Calculations on tetragonal BaAg₂Al₂ [I4/mmm, no. 139] with MACE-MPA-0 (machine-learned potential) yield a single-crystal elastic constant C44 of 26.35 GPa, a Poisson's ratio νH in the Hill approximation of 0.298, a longitudinal wave speed cL in a polycrystal of 3.323 km s⁻¹, a shear sound speed (polycrystalline) of 1.782 km s⁻¹ and an elastic Debye temperature θD of 204.9 K.

With PET-OMat-S (machine-learned potential), we obtain for tetragonal ordered Ta₀.₈Nb₀.₂ [I4/m, no. 87] a single-crystal elastic constant C44 of 28.46 GPa, a Poisson's ratio νH in the Hill approximation of 0.423, a longitudinal wave speed cL in a polycrystal of 3.884 km s⁻¹, a shear sound speed (polycrystalline) of 1.422 km s⁻¹ and an elastic Debye temperature θD of 182.5 K.

With GGA-PBEsol, we obtain for rhombohedral La₂RuSi [R3m, no. 160] a single-crystal elastic constant C44 of 5.29 GPa.

Calculations on hexagonal lead sulfide [P6₃/mmc, no. 194] with LDA yield a single-crystal elastic constant C44 of 44.69 GPa, a Poisson's ratio νH in the Hill approximation of 0.308, a longitudinal wave speed cL in a polycrystal of 3.587 km s⁻¹, a shear sound speed (polycrystalline) of 1.891 km s⁻¹ and an elastic Debye temperature θD of 213.1 K. Experimentally, PbS (Fm-3m) has a Poisson's ratio of 0.267 (isotropic-solid value) and a longitudinal speed of sound of 3.65 km/s (from the elastic moduli and density). Experimentally, PbS (NaCl type, Fm-3m) has a transverse speed of sound of 1910 m/s, or 1.91 km/s. Experimentally, PbS (cubic NaCl, Fm-3m) has a Debye temperature of 225 K (calorimetric, 3-D Debye fit to heat capacity, 50 K to room temperature).

With GGA-PBEsol, we obtain for RbFeO6I [P312] a single-crystal elastic constant C44 of 13.95 GPa, a largest single-site spin moment (m_max) of 1.638 μB, a Poisson's ratio νH in the Hill approximation of 0.294, a longitudinal wave speed cL in a polycrystal of 4.616 km s⁻¹, a shear sound speed (polycrystalline) of 2.493 km s⁻¹ and an elastic Debye temperature θD of 332.8 K.

With HSE06, we obtain for trigonal Cs₂MgFeH₆ [P-3m1, no. 164] a single-crystal elastic constant C44 of 7.33 GPa, a Poisson's ratio νH in the Hill approximation of 0.250, a longitudinal wave speed cL in a polycrystal of 3.344 km s⁻¹, a shear sound speed (polycrystalline) of 1.930 km s⁻¹ and an elastic Debye temperature θD of 250.6 K.

Calculations on tetragonal MnRh₂Al₃ [P4/mmm, no. 123] with r²SCAN (remark: doubtful) yield a single-crystal elastic constant C44 of 125.3 GPa, a Poisson's ratio νH in the Hill approximation of 0.235, a longitudinal wave speed cL in a polycrystal of 6.341 km s⁻¹, a shear sound speed (polycrystalline) of 3.730 km s⁻¹ and an elastic Debye temperature θD of 518.7 K.

With PET-OMAD-S (machine-learned potential), we obtain for tetragonal RhPtAg [P4/nmm, no. 129] a single-crystal elastic constant C44 of 79.51 GPa and a Poisson's ratio νH in the Hill approximation of 0.318.